First-principles data

r2SCAN gives ordered GaSb0.25As0.75 in P3m1 a cell volume per atom of 24.3 Å³/atom.

PBEsol gives SnPb in P4/mmm (1 + 1 superlattice) a cell volume per atom of 28.3 Å³/atom.

PBEsol gives CrHfCN in P3m1 (remark: not the ground state) a cell volume per atom of 10.6 Å³/atom.

MACE-MPA-0 (machine-learned potential) gives ordered TiTa0.5Nb0.5Ru2 in P4/mmm ((1+1) SL) a cell volume per atom of 15.2 Å³/atom.

PET-OMat-S (machine-learned potential) gives SnMnNP in P3m1 a cell volume per atom of 17.2 Å³/atom.

PBE+D3(BJ) predicts that ordered Hf0.5Zr0.5Ta0.5Nb0.5S4 in P2/m ((1+1) SL) has a cell volume per atom of 19.8 Å³/atom.

PBE gives CuPt-ordered GaAlAs2 in R3m a cell volume per atom of 23.8 Å³/atom.

PBEsol gives K2La2BiSb in Imm2 (1 + 1 superlattice) a cell volume per atom of 35.5 Å³/atom.

RPBE gives Pd in Fm-3m a cell volume per atom of 15.7 Å³/atom. In the lab, it shows a volume of 14.71 Å³/atom (diffraction).

PET-OMat-S (machine-learned potential) predicts that PtAg4 in R-3m has a cell volume per atom of 17.1 Å³/atom.

PET-OMat-S (machine-learned potential) gives ordered Ga0.75Al0.25P0.5Sb0.25As0.25 in Cm ((1+1) SL) a cell volume per atom of 23.7 Å³/atom.

PBEsol predicts that L12 Fe3Pt in Pm-3m has a cell volume per atom of 12.4 Å³/atom. Experiment gives it a volume of 14.49 Å³/atom (diffraction).

PBE+D3(BJ)-ATM predicts that WTiO4 in P-421m ((2+2) SL) has a cell volume per atom of 11.0 Å³/atom.

PBEsol gives body-centered cubic Mo a cell volume per atom of 15.4 Å³/atom. In experiments on it, the volume is 15.59 Å³/atom (diffraction).

SevenNet-l3i5+D3(BJ) (machine-learned potential) predicts that ordered MoS1.5Se0.5 in P3m1 has a cell volume per atom of 18.0 Å³/atom.

PBEsol gives Ti2BiLiO6 in R3 a cell volume per atom of 11.3 Å³/atom.

PBEsol predicts that CuLiSb in P63mc has a cell volume per atom of 17.4 Å³/atom.

PBEsol predicts that Ti2MoWC2 in P3m1 (2 + 2 superlattice) has a cell volume per atom of 12.3 Å³/atom.

PBE predicts that GaV2P in P63/mmc has a cell volume per atom of 14.8 Å³/atom.

PET-OMat-S+D3(BJ) (machine-learned potential) gives 3R-WS2 a cell volume per atom of 17.6 Å³/atom. In experiments on WS2 (R3m), the volume is 17.74 Å³/atom (diffraction).

PET-MAD-S 1.6 (machine-learned potential) predicts that PdAuCu2Sn4 in Pmm2 (2 + 2 superlattice) has a cell volume per atom of 20.2 Å³/atom.

MACE-MPA-0 (machine-learned potential) predicts that LaYBr3Cl3 in P-6 (1 + 1 superlattice) has a cell volume per atom of 28.2 Å³/atom.

PET-MAD-S 1.6 (machine-learned potential) gives GaPd2LaSb in P4/nmm ((1+1) SL) a cell volume per atom of 21.2 Å³/atom.

Stillinger-Weber (force field) predicts that ordered HgTe0.5Se0.5 in P3m1 ((2+2) SL) has a cell volume per atom of 30.8 Å³/atom.